Simulation summary

1. D022 Al3Ta [I4/mmm, No. 139], -1% uniaxial strain along [001]: PET-OMat-S (machine-learned potential) V/N 15.9 Å³/atom [lab value: unstrained Al3Ta (I4/mmm): volume 15.75 Å³/atom (293 K, diffraction)]
2. SnMn3 [P6_3/mmc, No. 194]: DFT (PBE) V/N 13.9 Å³/atom [lab value: volume 15.77 Å³/atom (diffraction)]
3. L12 Pt3Ti, -0.5% biaxial strain in the (110) plane: PET-OMat-S (machine-learned potential) V/N 15.3 Å³/atom [lab value: unstrained Pt3Ti (Pm-3m): volume 14.80 Å³/atom (diffraction)]
4. HfZrO4 [I41/a], -1.2% uniaxial strain along [001]: PET-OMat-S (machine-learned potential) V/N 11.3 Å³/atom
5. TiTaCN [R3m, No. 160]: AM05 V/N 10.2 Å³/atom
6. Ta2CN [P3m1], -2% biaxial strain in the (0001) plane: DFT (PBE) V/N 13.3 Å³/atom
7. B2 ZnTi: DFT (PBEsol) V/N 14.9 Å³/atom
8. ScYN2 [P4/mmm, No. 123]: DFT-LDA V/N 12.5 Å³/atom